Calculated properties

## cubic Cl6 Cs2 Fe1 Li1 [No. 225]
SevenNet-l3i5 (machine-learned potential) results
remark: not the ground state
heat of formation: -1.50 eV/atom

## tetragonal Ba1 Cs2 Ir1 O4 [No. 119]
GGA-PBEsol results
remark: not the ground state
heat of formation: -1.50 eV/atom

## rhombohedral Bi2 Cu1 K4 Rb1 [No. 166]
r²SCAN results
heat of formation: -0.42 eV/atom

## orthorhombic Al1 Ga4 P3 Sb2 [No. 44]
r²SCAN results
heat of formation: -0.36 eV/atom

## monoclinic Hf1 S6 Sn2 [No. 12]
MS1 results
remark: doubtful: it includes the strain energy of another functional's geometry
heat of formation: -0.77 eV/atom

## trigonal Al1 In3 P2 Sb2 [No. 156]
PET-OMAD-S (machine-learned potential) results
heat of formation: -0.12 eV/atom

## cubic C1 Se2 [No. 205]
TPSS results
remark: doubtful: it includes the strain energy of another functional's geometry
heat of formation: 1.46 eV/atom

## cubic Mo1 Ni1 W2 [No. 225]
rSCAN results
remark: doubtful: it includes the strain energy of another functional's geometry
heat of formation: 0.29 eV/atom

## cubic Au1 Ba1 [No. 221]
r²SCAN results
heat of formation: -0.78 eV/atom

## tetragonal Co4 In3 Zn1 [No. 123]
r2SCAN+rVV10 results
heat of formation: 0.20 eV/atom

## tetragonal Co2 Hf1 Si2 [No. 139]
PET-OMat-S (machine-learned potential) results
heat of formation: -0.75 eV/atom

## Gd4SnPTe2 [P2/m]
r²SCAN results
remark: doubtful: it includes the strain energy of another functional's geometry
heat of formation: -1.45 eV/atom

## monoclinic Ag4 Ge2 Hg1 O7 [No. 9]
MACE-MPA-0+D3(BJ) (machine-learned potential) results
heat of formation: -0.88 eV/atom

## tetragonal Cd2 Hg1 Te3 [No. 139]
GGA-PBEsol results
heat of formation: -0.19 eV/atom

## orthorhombic B1 C1 Co1 Sc1 [No. 25]
r2SCAN+rVV10 results
heat of formation: -0.34 eV/atom

## trigonal Al1 Bi1 In5 P5 [No. 156]
PBEsol+D3(BJ) results
remark: doubtful: it includes the strain energy of another functional's geometry
heat of formation: -0.10 eV/atom

## CrMoN2 [P4/mmm]
RPA@PBEsol results
remark: doubtful: it includes the strain energy of another functional's geometry
heat of formation: -0.19 eV/atom

## orthorhombic Al2 Ga1 P3 [No. 71]
HSE06 results
remark: doubtful: it includes the strain energy of another functional's geometry
heat of formation: -0.23 eV/atom

## orthorhombic Co2 Fe1 Ni4 Pt1 [No. 47]
r2SCAN+rVV10 results
remark: doubtful: it includes the strain energy of another functional's geometry
heat of formation: -0.09 eV/atom

## CsCl-type UAs
HSE06 results
heat of formation: -1.17 eV/atom
experiment: UAs (Fm-3m): formation enthalpy = -234.3 kJ/mol (298.15 K, National Bureau of Standards selected thermochemical value)

## orthorhombic H7 K1 Mn2 [No. 65]
HSE06 results
heat of formation: -0.01 eV/atom

## BaMgAg2V2O8 [P-3]
LAK results
remark: doubtful: it includes the strain energy of another functional's geometry
heat of formation: -2.45 eV/atom

## rhombohedral Pt1 Sr2 Zn1 [No. 160]
r²SCAN results
heat of formation: -0.65 eV/atom

## CdSr2RhO5 [Immm]
OFR2 results
remark: doubtful: it includes the strain energy of another functional's geometry
heat of formation: -1.70 eV/atom

## orthorhombic Ta3 Ti2 V3 [No. 71]
GGA-PBEsol results
heat of formation: 0.04 eV/atom

## trigonal N4 Sc2 Sn3 [No. 164]
r²SCAN results
heat of formation: -0.68 eV/atom

## orthorhombic Al1 Ca1 Ga1 Pd5 [No. 63]
r²SCAN results
heat of formation: -0.75 eV/atom

## tetragonal Fe2 Ni9 Sn1 [No. 123]
mBEEF results
remark: doubtful: it includes the strain energy of another functional's geometry
heat of formation: -0.15 eV/atom

## monoclinic Co2 Ga1 Pd8 [No. 12]
PET-OMat-S (machine-learned potential) results
heat of formation: -0.15 eV/atom

## Ba4CuAgAu2O8 [I4/mmm]
BLYP results
remark: doubtful: it includes the strain energy of another functional's geometry
heat of formation: -1.65 eV/atom

## monoclinic Mn1 Sb1 Se5 [No. 11]
r2SCAN+rVV10 results
heat of formation: -0.30 eV/atom

## monoclinic Mg3 N4 W1 [No. 12]
MACE-MPA-0 (machine-learned potential) results
heat of formation: -0.89 eV/atom